crystal & space group & measured & theory & computed minimum direct energy gap [eV] \\
\hline
ordered GeSe₀.₅S₀.₅ & P2₁/m & GeSe0.5S0.5 (alloy, Pnma): smallest direct gap = 1.38 eV (polarised absorption and photoreflectance) & HSE06 hybrid DFT & 1.57 \\
Sr₂TaSbO₆ & R3 & - & HSE06 hybrid DFT & 4.42 \\
BaZnGeO₄ & P6₃ & - & HSE06 hybrid DFT & 4.89 \\
Tl4OF2 & I-42m & - & HSE06 hybrid DFT & 2.22 \\
Mo₃Se₂Br₂ & P1̄ & - & HSE06 hybrid DFT & 2.12 \\
Bi₂(SO₄)₃ & R3̄ & - & r2SCAN meta-GGA & 5.05 \\
PbFCl-type PbIF & - & - & vdW-DF-cx & 1.73 \\
BeInF₅ & C2/c & - & r2SCAN+rVV10 & 6.24 \\
Zn₂Ga₂S₅ & P4̄ & - & HSE06 hybrid DFT & 3.35 \\
Ba₂OBr₂ & Ibam & - & r2SCAN meta-GGA & 3.77 \\
SrBe2H6 & I4/mmm & - & HSE06 hybrid DFT & 3.67 \\
HfNF & Fmmm & - & r2SCAN meta-GGA & 2.86 \\